Calculations on monoclinic strontium orthosilicate with HSE06, of the electrons alone, at long wavelengths yield a birefringence of 0.025 and a refractive index of 1.721. Experimentally, it has a refractive index of 1.727 (at 656 nm, middle principal value, dispersion immersion method).
Calculations on Ti2V4O9 (P-3c1) with HSE06, on the structure from r²SCAN+U, of the electrons alone, at long wavelengths yield a birefringence of 1.115 and a refractive index of 3.029.
Calculations on ordered In0.5Al0.5Sb (P-4m2, no. 115) with HSEsol, of the electrons alone, at long wavelengths yield a birefringence of 0.001 and a refractive index of 3.380.
With r²SCAN, of the electrons alone, at long wavelengths, we obtain for Ti7Sn3O20 (Cmmm) a birefringence of 0.180 and a refractive index of 2.436.